VMoO5 (P4/n): calculated and measured properties

Volume
- calculated, BEEF-vdW: 15.38 Å³/atom
- calculated, rVV10: 13.32 Å³/atom
- calculated, HSE06 hybrid DFT: 14.66 Å³/atom
- calculated, PBE0: 14.62 Å³/atom
- calculated, DFT-LDA: 12.61 Å³/atom
- calculated, r²SCAN0: 13.32 Å³/atom
- calculated, DFT (PBEsol): 13.74 Å³/atom
- calculated, r2SCAN meta-GGA: 13.45 Å³/atom
- calculated, SCAN: 13.14 Å³/atom
- calculated, RPBE: 17.76 Å³/atom
- calculated, DFT (PBE): 15.18 Å³/atom
- calculated, vdW-DF3-opt2: 13.35 Å³/atom
- calculated, HSE06+D3: 12.83 Å³/atom
- calculated, MS2: 13.6 Å³/atom
- expt.: 13.30 Å³/atom (diffraction)

Lattice constant a
- calculated, LAK: 6.619 Å
- calculated, vdW-DF3-opt2: 6.595 Å
- calculated, DFT (PBEsol): 6.576 Å
- calculated, HSEsol: 6.588 Å
- calculated, HSE06+D3: 6.611 Å
- calculated, vdW-DF-cx: 6.578 Å
- calculated, r²SCANh: 6.583 Å
- calculated, r2SCAN meta-GGA: 6.588 Å
- calculated, r²SCAN+D3(BJ): 6.534 Å
- calculated, r²SCAN+U+rVV10: 6.552 Å
- calculated, optB86b-vdW: 6.587 Å
- calculated, rVV10: 6.644 Å
- calculated, revTPSS: 6.63 Å
- calculated, DFT-LDA: 6.574 Å
- expt.: 6.608 Å

Band gap
- calculated, TASK, on the r²SCAN+U+rVV10 structure: 1.23 eV
- calculated, mTASK, on the r²SCAN+U+rVV10 structure: 1.84 eV
- calculated, PBE0: 4.09 eV
- calculated, r²SCAN+D3(BJ)-ATM: 0.71 eV
- calculated, PBEsol-1/2, on the r²SCAN+U+rVV10 structure: 0.87 eV
- calculated, r2SCAN meta-GGA: 1.19 eV
- calculated, rSCAN: 0.63 eV
- calculated, DFT-LDA: 0.00 eV
- calculated, DFT (PBE): 0.71 eV
- calculated, PBE+U: 2.03 eV
- calculated, GW (G0W0 from r²SCAN): 2.32 eV
- calculated, DFT (PBEsol): 0.00 eV
- calculated, revPBE: 0.91 eV
- calculated, HSE06 hybrid DFT: 3.06 eV
- expt.: 0.9 eV (optical gap, direct allowed plot, lower of two edges, photoacoustic spectroscopy)

Lattice constant c
- calculated, HSEsol: 4.349 Å
- calculated, DFT (PBEsol): 4.419 Å
- calculated, DFT-LDA: 4.085 Å
- calculated, LAK: 4.315 Å
- calculated, revTPSS: 4.45 Å
- calculated, optB86b-vdW: 4.307 Å
- calculated, vdW-DF2: 4.531 Å
- calculated, rev-vdW-DF2: 4.307 Å
- calculated, r²SCAN0: 4.326 Å
- calculated, r²SCAN+U+rVV10: 4.127 Å
- calculated, r2SCAN meta-GGA: 4.25 Å
- calculated, PBE+U: 4.613 Å
- calculated, SCAN: 4.258 Å
- calculated, r²SCAN+D4: 4.256 Å
- expt.: 4.265 Å